First-principles data

GeSi15 in Amm2, no. 38, B_{Si} (site 4 of 8), 1/30 substitution / WC / computed width of the largest electronic gap close to EF: 0.403 eV / computed energy of the lowest unoccupied state relative to the highest occupied state: 0.000 eV
Ta2LuYO8 in C2, no. 5 / LAK / computed width of the largest electronic gap close to EF: 4.729 eV / computed energy of the lowest unoccupied state relative to the highest occupied state: 4.729 eV
Al3AsSb2 in P-4m2, no. 115, neutral H_{i}, 24 atoms/cell / GGA-PBE / computed width of the largest electronic gap close to EF: 0.651 eV / computed energy of the lowest unoccupied state relative to the highest occupied state: 0.000 eV
beta-cristobalite silicon(IV) oxide in I-42d, no. 122, N_{O}, 1/16 substitution / HSE06@PBE / computed width of the largest electronic gap close to EF: 3.609 eV / computed energy of the lowest unoccupied state relative to the highest occupied state: 2.837 eV / total magnetization of the cell: 1 μ_B / maximum site-projected spin moment: 0.286 μ_B; vs measured: undoped SiO2 (amorphous, fused silica): band gap = 9.0 eV (298 K)
MgZnO2 in P-4m2 / DFT-LDA / computed width of the largest electronic gap close to EF: 2.025 eV / computed energy of the lowest unoccupied state relative to the highest occupied state: 2.025 eV; vs measured: MgZnO2 (alloy, P63mc): band gap = 4.5 eV (film)
Cr4AlCuS8 in I-4m2, no. 119, Sb_{S} (next to 3 Cr and 1 Cu), 1/16 substitution / B3LYP / computed width of the largest electronic gap close to EF: 0.861 eV / computed energy of the lowest unoccupied state relative to the highest occupied state: 0.861 eV / total magnetization of the cell: 23 μ_B / maximum site-projected spin moment: 3.072 μ_B
Pb3SrS2Se2 in R-3m, no. 166, Ba_{Sr}, 1/4 substitution / r²SCAN / computed width of the largest electronic gap close to EF: 0.999 eV / computed energy of the lowest unoccupied state relative to the highest occupied state: 0.999 eV
lanthanum yttriate in P-3m1, no. 164 / DFT-LDA / computed width of the largest electronic gap close to EF: 3.569 eV / computed energy of the lowest unoccupied state relative to the highest occupied state: 3.569 eV
HgMgSe2 in P3m1, no. 156 / PBE0 / computed width of the largest electronic gap close to EF: 1.823 eV / computed energy of the lowest unoccupied state relative to the highest occupied state: 1.823 eV
Ba3Si4 in P42/mnm, no. 136, neutral V_{Si} (3-fold site), 28 atoms/cell / HSE / computed width of the largest electronic gap close to EF: 0.219 eV / computed energy of the lowest unoccupied state relative to the highest occupied state: 0.219 eV
GeSiN2O in P21, no. 4, neutral V_{O}, 30 atoms/cell / HSE06@PBE / computed width of the largest electronic gap close to EF: 4.981 eV / computed energy of the lowest unoccupied state relative to the highest occupied state: 4.981 eV
CsKSBr3I3 in R3m / HSE06@PBE / computed width of the largest electronic gap close to EF: 1.505 eV / computed energy of the lowest unoccupied state relative to the highest occupied state: 1.505 eV
sulvanite-type copper vanadium selenide, As_{Se}, dopant: As, 25% / rSCAN / computed width of the largest electronic gap close to EF: 0.875 eV / computed energy of the lowest unoccupied state relative to the highest occupied state: 0.000 eV
SiGe in Imm2 / GFN1-xTB (tight binding) / computed width of the largest electronic gap close to EF: 0.287 eV / computed energy of the lowest unoccupied state relative to the highest occupied state: 0.287 eV; vs measured: Si0.5Ge0.5 (alloy, amorphous): optical gap = 1.43 eV (film, hydrogenated a-Si,Ge:H, about 50 at.% Ge, magnetron sputtered, Tauc plot)
Ge3Si3N8 in Pm / HSE06@PBE / computed width of the largest electronic gap close to EF: 5.048 eV / computed energy of the lowest unoccupied state relative to the highest occupied state: 5.048 eV
GaAl4As5 in Cm / PBE+D3 / computed width of the largest electronic gap close to EF: 1.093 eV / computed energy of the lowest unoccupied state relative to the highest occupied state: 1.093 eV
Ge2SiN4 in Imma, no. 74, neutral Ge_{Si}, 28 atoms/cell / GGA-PBE / computed width of the largest electronic gap close to EF: 2.292 eV / computed energy of the lowest unoccupied state relative to the highest occupied state: 2.292 eV
ZnHgCd3Te5 in Cm, no. 8 / GGA-PBE / computed width of the largest electronic gap close to EF: 0.484 eV / computed energy of the lowest unoccupied state relative to the highest occupied state: 0.484 eV
Mg2GaAl3O8 in R-3m, neutral Ga-on-Mg antisite, 28-atom cell / r²SCAN / computed width of the largest electronic gap close to EF: 4.286 eV / computed energy of the lowest unoccupied state relative to the highest occupied state: 0.000 eV
B4N3P in Cm, no. 8 / HSE06@PBE / computed width of the largest electronic gap close to EF: 1.697 eV / computed energy of the lowest unoccupied state relative to the highest occupied state: 1.697 eV
In2GeSiO7 in Cm, no. 8, neutral V_{O} (site 4 of 5), 33 atoms/cell / HSE06@PBE / computed width of the largest electronic gap close to EF: 3.252 eV / computed energy of the lowest unoccupied state relative to the highest occupied state: 3.252 eV
hafnium germanate in Cmmm, no. 65 / HSEsol / computed width of the largest electronic gap close to EF: 3.061 eV / computed energy of the lowest unoccupied state relative to the highest occupied state: 3.061 eV
β-GaSe in P63/mmc, Bi substituting for Se, under -0.8% of biaxial strain in the (0001) plane, 6.25% Bi / PBE+D3(BJ) (remark: doubtful: the moment doesn't fit the electron count, so bands are partly filled on this k-mesh) / computed width of the largest electronic gap close to EF: 0.550 eV / computed energy of the lowest unoccupied state relative to the highest occupied state: 0.000 eV; vs measured: undoped GaSe (P63/mmc): band gap = 2.0 eV
titanium orthosilicate in Cmmm, no. 65, vanadium atom occupying a titanium lattice site, 1/4 substitution / PBE0 / computed width of the largest electronic gap close to EF: 3.399 eV / computed energy of the lowest unoccupied state relative to the highest occupied state: 3.399 eV / total magnetization of the cell: 1 μ_B / maximum site-projected spin moment: 0.939 μ_B
AlGa2As3 in Cm, no. 8, (001) biaxial strain, ε∥ = -1% / PBE0 / computed width of the largest electronic gap close to EF: 2.726 eV / computed energy of the lowest unoccupied state relative to the highest occupied state: 2.726 eV
InAl3O6 in R3 / WC / computed width of the largest electronic gap close to EF: 3.715 eV / computed energy of the lowest unoccupied state relative to the highest occupied state: 3.715 eV
Sb2STe2 in R3m, no. 160 / PBE+D3(BJ) / computed width of the largest electronic gap close to EF: 0.545 eV / computed energy of the lowest unoccupied state relative to the highest occupied state: 0.545 eV
In2ScYN4 in Pmm2, no. 25, neutral V_{N} (site 1 of 4), 32 atoms/cell / r²SCAN / computed width of the largest electronic gap close to EF: 0.903 eV / computed energy of the lowest unoccupied state relative to the highest occupied state: 0.000 eV
SnHfS4 in P-3m1, no. 164, Nb_{Hf}, 1/4 substitution / B3LYP (remark: doubtful) / computed width of the largest electronic gap close to EF: 0.919 eV / total magnetization of the cell: 1 μ_B / maximum site-projected spin moment: 0.650 μ_B
lead zirconate titanate 50/50 in Pm, no. 6 / GGA-PBEsol / computed width of the largest electronic gap close to EF: 2.290 eV / computed energy of the lowest unoccupied state relative to the highest occupied state: 2.290 eV
Ba2HF3 in R3m, S substituting for F (site 3 of 3), 1 in 12 / GGA-PBEsol / computed width of the largest electronic gap close to EF: 3.603 eV / computed energy of the lowest unoccupied state relative to the highest occupied state: 0.000 eV
Al2GaInN4 in Pm, no. 6, C_{N} (next to 3 Al and 1 Ga), dopant: C, 25% / r²SCAN+D4 (remark: doubtful) / computed width of the largest electronic gap close to EF: 1.111 eV